Simulation summary

| compound | space group | case | functional | remark | result | lab value |
|---|---|---|---|---|---|---|
| Al5 Co1 Ni1 Ti4 | Pm | under biaxial strain of -3% in the (010) plane | HSE06 | - | mean atomic volume 14.7 Å³/atom | - |
| MgBi2O6 | P42/mnm | +1.5% uniaxial strain along [110] | r²SCAN | - | mean atomic volume 12.9 Å³/atom | - |
| Al2 Co2 W1 | I4/mmm | - | r²SCAN | doubtful | mean atomic volume 13.7 Å³/atom | - |
| C₁₈H₄F₄N₄S₄ | P-1 | - | r2SCAN+D3(BJ) | - | mean atomic volume 12.0 Å³/atom | volume 12.15 Å³/atom (93 K, diffraction) |
| C1 N1 Pt4 Zr4 | C2/m | same cell size and shape as Hf₄Zr₄CN | r²SCAN | - | DOS near EF (about ±0.2 eV) 0.808 states/eV per atom | - |
| Cr5 Cu1 Se8 | F-43m | under biaxial strain of -1.2% in the (001) plane | r²SCAN | - | mean atomic volume 20.4 Å³/atom | - |
| Bi1 O3 V1 | Pm-3m | - | SCAN | not the ground state | net magnetic moment μ 0.36 μ_B/atom | - |
| Mo1 S6 Sn1 Ta1 | Cm | - | LDA | doubtful: it includes the strain energy of another functional's geometry | E_form -0.82 eV per atom | - |